Q: What does PET-MAD-S 1.6 (machine-learned potential) give for Ag3Cu3Sn2 (Pmm2) (-1.5% biaxial strain in the (100) plane)?
A: The average volume per atom is 16.3 Å3/atom.

Task: estimate the PET-MAD-S 1.6 (machine-learned potential) result for Cr3Co3Ir2 (P-6m2).
Answer: average volume per atom 11.6 Å3/atom

Task: estimate the PET-MAD-S 1.6 (machine-learned potential) result for V2W3N5 (P-6m2) (-1.2% uniaxial strain along [0001]).
Answer: average volume per atom 9.5 Å3/atom

Task: estimate the PET-MAD-S 1.6 (machine-learned potential) result for Cs₄Au₆S₅ (P31m) (at 0.5 GPa).
Answer: average volume per atom 32.1 Å3/atom
In the lab, Cs4Au6S5 (P31m) at ambient pressure shows a volume of 32.04 Å³/atom (diffraction).

Q: What does r2SCAN give for Cu₃NbSe₂S₂ (Cmm2) (+0.5% biaxial strain in the (001) plane)?
A: The average volume per atom is 21.8 Å3/atom.

Q: What does AM05 give for Al2PAs (Cm)?
A: The average volume per atom is 22.0 Å3/atom.

Task: estimate the r2SCAN result for CsBe₂BO₃F₂ (R32) (at 5 GPa).
Answer: average volume per atom 12.3 Å3/atom
In the lab, CsBe2BO3F2 (R32) at ambient pressure shows a volume of 13.58 Å³/atom (293 K, diffraction).

Q: What does PET-OMat-S (machine-learned potential) give for TiWRuNi (P4mm)?
A: The average volume per atom is 14.3 Å3/atom.

Task: estimate the PET-OMat-S (machine-learned potential) result for Ir₅CoAl₆ (Cmmm) (-2% uniaxial strain along [100]).
Answer: average volume per atom 13.3 Å3/atom

Task: estimate the r²SCAN+rVV10 result for Al₂SeS (P6̄m2).
Answer: average volume per atom 23.4 Å3/atom

Q: What does rSCAN give for Sr2AlNbO6 (P4/mmm) (-3% biaxial strain in the (100) plane)?
A: The average volume per atom is 11.7 Å3/atom.

Q: What does LDA give for Sn₅ZnO₆ (P4mm)?
A: The average volume per atom is 16.6 Å3/atom.

Q: What does PET-MAD-S 1.6 (machine-learned potential) give for HgZnSe2 (P3m1)?
A: The average volume per atom is 26.1 Å3/atom.

Q: What does EDIP (force field) give for Si (Ia3̄) (+3% biaxial strain in the (001) plane)?
A: The average volume per atom is 18.8 Å3/atom.
In the lab, unstrained Si (Ia-3) shows a volume of 18.26 Å³/atom (diffraction).

Task: estimate the PBEsol result for CsCl-type PdIn (-1% uniaxial strain along [001]).
Answer: average volume per atom 17.1 Å3/atom

Q: What does PBE give for BiSbO₂S₂ (Cmmm)?
A: The average volume per atom is 19.6 Å3/atom.